Calculated properties

DFT-PBE predicts that YLuSi2O7 (space group C2) (+1.6% biaxial strain in the (001) plane) has a lattice parameter a of 6.977 Å, a cell length b of 9.142 Å, a c-axis length of 4.703 Å, a crystallographic density Dx of 4.898 g cm⁻³, an average nearest-neighbor distance of 1.757 Å and a shortest O–neighbor distance in the first coordination shell of 1.643 Å.

DFT-PBE gives LaYO3 (lanthanum yttriate) (space group P3m1, No. 156) (-1.2% equibiaxial strain in (11-20)) a lattice parameter a of 3.790 Å, a c-axis length of 5.975 Å, a crystallographic density Dx of 6.089 g cm⁻³, an average nearest-neighbor distance of 2.323 Å, a shortest Y–neighbor distance in the first coordination shell of 2.220 Å and a longest Y bond length in the first coordination shell of 2.245 Å.

DFT-PBE gives Mn2CuAuSb2 (space group Cm, No. 8) (uniaxial strain ∥ [001]: +1%) a lattice parameter a of 7.640 Å, a cell length b of 4.419 Å, a c-axis length of 7.751 Å, a crystallographic density Dx of 8.248 g cm⁻³, an average nearest-neighbor distance of 2.662 Å and a shortest Mn–neighbor distance in the first coordination shell of 2.637 Å.

DFT-PBE gives PtSiCSn (space group P3m1, No. 156) a lattice parameter a of 3.315 Å, a c-axis length of 14.03 Å, a crystallographic density Dx of 8.805 g cm⁻³, an average nearest-neighbor distance of 2.157 Å, a shortest Sn–neighbor distance in the first coordination shell of 2.120 Å and a longest Sn bond length in the first coordination shell of 2.774 Å.

DFT-PBEsol predicts that ordered In1.5Ga0.5O3 (space group R3, No. 146) has a lattice parameter a of 5.379 Å, a c-axis length of 14.19 Å, a crystallographic density Dx of 7.147 g cm⁻³ and an average nearest-neighbor distance of 2.047 Å.

DFT-PBEsol gives ordered In0.5Ga0.5N (space group P3m1, No. 156) a lattice parameter a of 3.354 Å, a c-axis length of 11.00 Å, a crystallographic density Dx of 6.586 g cm⁻³ and an average nearest-neighbor distance of 2.009 Å.

DFT-PBE gives LiC (space group Immm) (+3% uniaxial strain along [001]) a lattice parameter a of 3.610 Å, a cell length b of 4.834 Å, a c-axis length of 5.547 Å, a crystallographic density Dx of 1.300 g cm⁻³, an average nearest-neighbor distance of 1.739 Å and a shortest Li–neighbor distance in the first coordination shell of 2.220 Å. As measured, LiC (Immm) has a = 3.652, b = 4.831, c = 5.434 Å (diffraction, on the paper's own axes). As measured, unstrained LiC (orthorhombic, Immm) has a density of 1.31 g/cm³ (X-ray).

DFT-PBEsol gives Cd3ZnSe4 (space group Pm) a lattice parameter a of 6.914 Å, a cell length b of 4.212 Å, a c-axis length of 7.330 Å, a crystallographic density Dx of 5.589 g cm⁻³, an average nearest-neighbor distance of 2.541 Å and an angle β between the conventional lattice vectors a and c of 90.06 degrees.

DFT-PBE gives SnGe5Se2Te4 (space group Cm, No. 8) a lattice parameter a of 14.08 Å, a cell length b of 4.183 Å, a c-axis length of 12.09 Å, a crystallographic density Dx of 5.814 g cm⁻³, an average nearest-neighbor distance of 2.767 Å and an angle β between the conventional lattice vectors a and c of 112.6 degrees.

DFT-PBEsol predicts that spinel magnesium indate (space group Fd-3m, No. 227) (P = 10 GPa) has a lattice parameter a of 8.772 Å, a crystallographic density Dx of 6.257 g cm⁻³, an average nearest-neighbor distance of 2.022 Å, a shortest In–neighbor distance in the first coordination shell of 2.153 Å, a longest In bond length in the first coordination shell of 2.153 Å and a dilatation ΔV/V of -5.945 %. Experiment gives MgIn2O4 (spinel, Fd-3m) at ambient pressure a = 8.828 Å.

PBE+D3(BJ) predicts that ordered InSe0.5S0.5 (space group Pm, No. 6) (uniaxial strain ∥ [100]: -1%) has a lattice parameter a of 6.778 Å, a cell length b of 3.973 Å, a c-axis length of 8.549 Å, a crystallographic density Dx of 5.115 g cm⁻³, an average nearest-neighbor distance of 2.565 Å and a shortest Se–neighbor distance in the first coordination shell of 2.647 Å.

DFT-PBE gives θ-Al2O3 (space group C2/m) (-2% biaxial strain in the (001) plane) a lattice parameter a of 11.69 Å, a cell length b of 2.882 Å, a c-axis length of 5.732 Å, a crystallographic density Dx of 3.613 g cm⁻³, an average nearest-neighbor distance of 1.790 Å and a shortest O–neighbor distance in the first coordination shell of 1.756 Å. As measured, Al2O3 (C2/m) has a = 11.86, c = 5.63 Å (powder, X-ray diffraction, on the paper's own axes). As measured, unstrained Al2O3 (θ, monoclinic, C2/m) has a density of 3.56 g/cm³.